Simulation summary

InB2N3 in P3m1, no. 156; DFT-LDA; electron band mass: 0.34 mₑ
zinc-blende beryllium selenide; DFT (PBEsol); electron band mass: 0.34 mₑ
calcium acetylide in I4/mmm, no. 139, pressure: 15 GPa; DFT (PBE); electron band mass: 0.39 mₑ
potassium lanthanum sulfide in R-3m, no. 166; DFT-LDA; electron band mass: 0.66 mₑ
HgF2 in Fm-3m; r2SCAN meta-GGA; electron band mass: 0.32 mₑ
magnesium telluride in Cmc21, no. 36; DFT-LDA; electron band mass: 0.17 mₑ
rock-salt CaS in Fm-3m, -0.75% biaxial strain in the (001) plane; DFT (PBE) (remark: doubtful); electron band mass: 0.42 mₑ
c-boron nitride, +2% (001) biaxial strain; BLYP; electron band mass: 0.41 mₑ
lithium antimonide in Fm-3m, no. 225; DFT (PBEsol); electron band mass: 0.36 mₑ
wurtzite BP in P63mc, +2.4% biaxial strain in the (11-20) plane; DFT (PBEsol); electron band mass: 0.35 mₑ [lab value: unstrained BP (zincblende, F-43m): electron mass 0.67 m_e (300 K)]
MgHgS2 in P-4m2, no. 115, +2% (001) biaxial strain; r2SCAN meta-GGA; electron band mass: 0.18 mₑ
2H-SiGe; LDA+SOC (remark: doubtful: the gap is so narrow that the bands may be inverted); electron band mass: 0.27 mₑ
cubic perovskite potassium tantalum oxide, pressure: 20 GPa; DFT (PBEsol); electron band mass: 0.36 mₑ [lab value: KTaO3 (perovskite, Pm-3m) at ambient pressure: electron mass 0.69 m_e]
3C-SiC in F-43m, +4.5% biaxial strain in the (110) plane, other dimensions held; RPBE; electron band mass: 0.31 mₑ [lab value: unstrained SiC (cubic, F-43m): electron mass 0.345 m_e (average mass at X valley)]
B2NP in P-4m2, no. 115; r2SCAN meta-GGA; electron band mass: 0.32 mₑ
scandium tantalate in I-4m2, no. 119; DFT (PBE) (remark: doubtful); electron band mass: 0.50 mₑ
zinc silicon nitride in R-3m, no. 166; DFT (PBEsol); electron band mass: 0.43 mₑ
zinc-blende aluminium phosphide, +2.4% [001] uniaxial strain; DFT (PBEsol); electron band mass: 0.32 mₑ
GaAlP2 in P-4m2; DFT (PBEsol) (remark: doubtful); electron band mass: 0.41 mₑ
InScN2 in R3m; optB86b-vdW; electron band mass: 0.21 mₑ
SnSiO4 in I-4, no. 82, -3.6% [001] uniaxial strain; r2SCAN meta-GGA; electron band mass: 0.59 mₑ
galena (lead sulphide), +3% biaxial strain parallel to (111), zero out-of-plane strain; DFT (PBEsol) (remark: doubtful: the gap is so narrow that the bands may be inverted); electron band mass: 0.15 mₑ [lab value: unstrained PbS (halite, Fm-3m): electron mass 0.16 m_e]
delafossite LaCuO2; r2SCAN meta-GGA; electron band mass: 0.75 mₑ
ScAlN2 in P3m1, no. 156, -3% (0001) biaxial strain; DFT (PBE) (remark: doubtful); electron band mass: 0.86 mₑ
SnHfO4 in Cmmm, no. 65; r2SCAN meta-GGA; electron band mass: 0.36 mₑ
rutile MgF2 in P42/mnm, +2% uniaxial strain along [001], other dimensions held; PBE+D3(BJ); electron band mass: 0.53 mₑ
wurtzite zinc(II) sulfide in P63mc, no. 186; r2SCAN meta-GGA; electron band mass: 0.20 mₑ [lab value: electron mass 0.28 m_e (experimental value quoted from Madelung's 1992 compilation)]
Cd2SSe in P-4m2, no. 115, -1% [001] uniaxial strain; WC; electron band mass: 0.07 mₑ
InGaAlP3 in P3m1; DFT-LDA; electron band mass: 0.13 mₑ
CaZn3O4 in P-43m, no. 215; PBE+D3(BJ); electron band mass: 0.25 mₑ
rock-salt BaS in Fm-3m; PBE+D3; electron band mass: 0.40 mₑ
chalcopyrite AgGaS2 in I-42d; GLLB-SC; electron band mass: 0.18 mₑ